DFT results

PBEsol run on Tl2Ba2CuO6 in I4/mmm finished: average volume per atom = 15.6 Å^3/atom [measured: Tl2Ba2CuO6 (Cmce): volume = 15.87 Å³/atom (diffraction)]
r²SCAN+rVV10 run on Zn3PIBr2 in No. 6 finished: average volume per atom = 26.8 Å^3/atom
r²SCAN+rVV10 run on SnBr2 in No. 164 finished: average volume per atom = 33.8 Å^3/atom
r²SCAN+rVV10 run on PbTl5CaH in No. 129 finished: average volume per atom = 26.2 Å^3/atom
r²SCAN+rVV10 run on RaZn2As2 in I4/mmm finished: average volume per atom = 23.5 Å^3/atom
r2SCAN run on ZnNi2Si in No. 225 finished: average volume per atom = 11.1 Å^3/atom
r2SCAN run on TaSeS in No. 8 finished: average volume per atom = 22.0 Å^3/atom
r²SCAN+rVV10 run on PbBr2 in No. 166 finished: average volume per atom = 35.2 Å^3/atom [measured: PbBr2 (Pnma): volume = 30.32 Å³/atom (diffraction)]